Computed values

According to PBE+D3(BJ), TlSbO₂ (P4mm, tetragonal) (-2.25% (001) biaxial strain, out-of-plane dimension fixed) (remark: without LO-TO splitting) has a top optical phonon of 505 cm⁻¹.

At the DFT-PBE level, zinc-blende AlP (F-43m) shows a hole mass (harmonic mean over directions) of 0.349 m_e.

According to PBE0@PBE, Ba₂LaNbO₆ (Fm3̄m, cubic) (same cell size and shape as Ba₂LuNbO₆) has a computed smallest direct gap of 5.642 eV.

At the DFT-PBEsol level, ordered In₀.₂Al₀.₈Sb (R3m, rhombohedral) shows a lowest optical phonon at the zone centre (negative if imaginary) of 29.81 cm⁻¹.

According to DFT-PBEsol, CdZn₃S₂Te₂ (Cmm2, orthorhombic) (Cmm2 ordered phase) has a lattice constant a of 8.218 Å, a lattice constant b of 8.307 Å, a lattice constant c of 5.799 Å, a density of 5.267 g/cm³ and a mean distance to the nearest neighbour of 2.453 Å.

At the DFT-PBE level, SnC2O6 (C222) (remark: doubtful: it includes the strain energy of another functional's geometry) shows an energy of formation of -0.73 eV per atom.

According to DFT (LDA), KLaO₂ (R3̄m, rhombohedral) (+3.6% isotropic strain within the (101̄0) plane) has a strain normal to the (10-10) plane of -2.042 %.

At the WC level, Ge₆O (P3̄1c, trigonal) shows a computed band gap of 0.00 eV.

According to DFT (r2SCAN), CsVI₃ (P6₃/mmc, hexagonal) (FM state) has an energy of formation of -1.40 eV per atom.

In the lab, unstrained WS2 (P63/mmc) shows a band gap of 1.3 eV (approximate). At the GFN1-xTB (tight binding) level, WS2 (P63/mmc) (-3% biaxial strain in the (0001) plane, other dimensions held) shows a computed band gap of 1.76 eV.

According to DFT (LDA), KNaH4N2 (Pm) (at 3 GPa) (remark: doubtful) has a hole mass (harmonic mean over directions) of 1.048 m_e.

In the lab, Mo2Se3Te (alloy, P63/mmc) shows an optical gap of 1.42 eV (1 layer, photoluminescence peak). According to HSE06@PBE, Mo2Se3Te (P3m1) (+0.8% biaxial strain in the (0001) plane) has a computed band gap of 1.09 eV.

According to BLYP, ZrOHCl (Pmm2, orthorhombic) has a volume of 15.2 Å³ per atom.

According to revPBE, Cd₄Pb₂S₅Te (P3m1, trigonal) has a volume of 31.0 Å³ per atom.

At the AM05 level, LaYIn₂O₆ (P3m1, trigonal) (pressurized to 9 GPa) shows a computed smallest direct gap of 1.929 eV.

According to PET-MAD-S 1.6 (machine-learned potential), La₂AlRuO₆ (P4/mmm, tetragonal) has a volume of 11.6 Å³ per atom.